| crystal | space group | system | method | remark | result | measured |
|---|---|---|---|---|---|---|
| ScRuSi | P-62m, No. 189 | (10-11) face | DFT-r2SCAN | - | surface energy 2.24 J/m² | - |
| ordered ZnTe0.5Se0.5 | P-4m2, No. 115 | - | HSE06+D3 | - | calculated band gap 2.03 eV | ZnTe0.5Se0.5 (alloy, F-43m): band gap 2.12 eV |
| P2S3 | C2/m, No. 12 | - | G0W0 from r2SCAN | - | calculated least direct gap by G0W0 with spin-orbit coupling 1.21 eV; calculated excess of the least direct gap over the band gap by G0W0 with spin-orbit coupling 0.51 eV | - |
| AlCrSbO6 | P4_2nm, No. 102 | - | DFT-r2SCAN | - | volume 9.9 Å³ per atom | - |
| CuSc5S8 | F-43m, No. 216 | (311) face | DFT-r2SCAN | - | surface energy 0.56 J/m² | - |
| Sr3AsP2 | P-62m, No. 189 | - | DFT-HSE06 | - | calculated least direct gap 1.79 eV | - |
| NaCl-type SrO | - | - | DFT-r2SCAN | - | calculated least direct gap 3.88 eV | smallest direct gap 5.79 eV (NaCl structure, 2 K, at X) |
| Ti2SnO6 | P-31m, No. 162 | (21-31) face | r2SCAN+U+rVV10 | - | surface energy 1.42 J/m² | - |
| FeO | P-1, No. 2 | - | DFT-r2SCAN | - | largest atomic moment 3.43 μB; magnetisation 0.00 T; size of the spin polarisation at Fermi level 0.00 %; lead of parallel spins over the best other order -8 meV per magnetic atom | FeO (Fm-3m): ordered moment 4.03 μB (for Fe, for the composition Fe₀.₉₉O, at 8 K, by neutron diffraction, on a powder) |
| Sr4Zr3O10 | I4/mmm, No. 139 | (110) face | DFT-r2SCAN | perhaps lowered by a distortion | surface energy 1.07 J/m² | - |
| Ba3Si6O12N2 | P-3 | - | DFT-r2SCAN | - | density 4.18 g/cm³; energy above competing phases -14 meV/atom; cohesive energy 6.31 eV/atom | - |
| η-TiNi3 | P63/mmc | - | DFT-r2SCAN | - | density 8.17 g/cm³; cohesive energy 5.13 eV/atom; states at Fermi level 0.17 per eV per atom | - |
| CaNiGe2O6 | C2/c, No. 15 | - | r2SCAN+U | - | volume 11.8 Å³ per atom | - |
| YMgCu4 | F-43m, No. 216 | - | MS2 | - | magnetic moment 0.00 μB per atom | - |
| Mn2CoPb | Imm2, No. 44 | - | DFT-r2SCAN | - | volume 16.2 Å³ per atom | - |
| β-Na2UO4 | Pbca, No. 61 | - | DFT-HSE06 | - | calculated least direct gap 4.08 eV | - |
| In2Ge2O7 | Fd-3m, No. 227 | - | DFT-r2SCAN | - | density 7.00 g/cm³; energy above competing phases -8 meV/atom; cohesive energy 4.79 eV/atom | - |
| Na2B2Se7 | C2/c, No. 15 | - | DFT-HSE06 | - | calculated least direct gap 2.59 eV | - |
| LiCaAs | Pnma, No. 62 | - | DFT-HSE06 | - | volume 20.5 Å³ per atom | - |
| TlInS2 | R-3m, No. 166 | - | DFT-HSE06 | - | calculated band gap 1.29 eV | TlInS2 (C2/c): band gap 2.2 eV (indirect) |
| rock-salt CaSe | Fm-3m | - | r2SCAN+rVV10 | - | calculated band gap 2.45 eV | band gap 3.85 eV (NaCl type, single crystal, 2 K, indirect, X conduction band to Γ valence band) |
| InAsTe3 | P21/m | - | r2SCANh | - | volume 31.1 Å³ per atom | - |
| Ta3Cr3N | Fd-3m | - | DFT-r2SCAN | - | volume 13.2 Å³ per atom | - |
| FeCrO3 | R-3, No. 148 | (0001) face | DFT-r2SCAN | - | ionization energy 4.48 eV | - |